C16H10ZnN4S4 in C2, no. 5 was studied in HSE06+D3(BJ), where its calculated electronic band gap equals 3.55 eV.
LaVO4 in I41/a was studied in revPBE0, where its calculated electronic band gap equals 5.53 eV. Measurements on LaVO4 (monoclinic monazite, P21/c) find a band gap of 3.4 eV (powder, 300 K, diffuse reflectance).